First-principles data

## Ba2ZnV2O8 (space group P21/c)
r2SCAN+D4 results
lattice constant a: 7.900 Å
lattice constant b: 16.137 Å
lattice constant c: 6.140 Å
cell angle β: 90.46 degrees

## A15 V3Sn (space group Pm-3n)
SCAN results
volume: 14.9 Å³/atom
expt.: volume = 15.44 Å³/atom (diffraction)

## rhombohedral perovskite lanthanum aluminate
r2SCAN+D4 results
lattice constant a: 5.355 Å
lattice constant c: 13.079 Å
expt.: a = 3.79 Å (rhombohedrally distorted perovskite, pseudo-cubic cell)

## zinc-blende boron phosphide (space group F-43m)
BEEF-vdW results
volume: 11.8 Å³/atom
expt.: volume = 11.68 Å³/atom (diffraction)

## PbVO3Cl (space group Pnma)
DFT (LDA) results
energy of formation: -2.13 eV/atom

## marcasite-type RuAs2 (space group Pnnm)
r2SCAN-L results
energy of formation: -0.39 eV/atom

## chalcopyrite cadmium silicon arsenide
OFR2 results
volume: 23.6 Å³/atom

## Sr3Cu2Sc2O5S2 (space group I4/mmm)
optB88-vdW results
volume: 15.4 Å³/atom
expt.: volume = 15.42 Å³/atom (diffraction)

## SmCrO3 (space group Pnma)
DFT (r2SCAN) results
volume: 11.3 Å³/atom
expt.: SmCrO3 (Pm-3m): volume = 11.50 Å³/atom (diffraction)

## CsCl-type cesium bromide
MS2 results
remark: without LO-TO splitting
top optical phonon: 66 cm-1
expt.: highest zone-centre phonon = 76.39 cm⁻¹ (measured phonon dispersion)

## gadolinium nitride (space group Fm-3m)
DFT (LDA) results
lattice constant a: 4.881 Å
expt.: a = 4.99 Å (NaCl type)

## defect chalcopyrite HgGa2S4 (space group I-4)
OFR2 results
lattice constant a: 5.535 Å
lattice constant c: 10.221 Å
expt.: a = 5.507, c = 10.23 Å (defect chalcopyrite, 298 K)

## zinc arsenide (space group P42/nmc), using the r²SCAN-relaxed structure
G0W0@r2SCAN results
calculated least direct gap: 0.57 eV
expt.: Zn3As2 (I41/acd): band gap = 1.0 eV

## molybdenum
r2SCANh results
lattice constant a: 3.145 Å
expt.: a = 3.147 Å (body-centred cubic)

## AlB2-type magnesium diboride (space group P6/mmm)
optB86b-vdW results
remark: without LO-TO splitting
top optical phonon: 682 cm-1

## zinc-blende copper(I) chloride
r2SCANh results
remark: of the electrons alone, at long wavelengths
refractive index: 1.98
birefringence: 0.000
expt.: refractive index = 1.91 (at 3390 nm)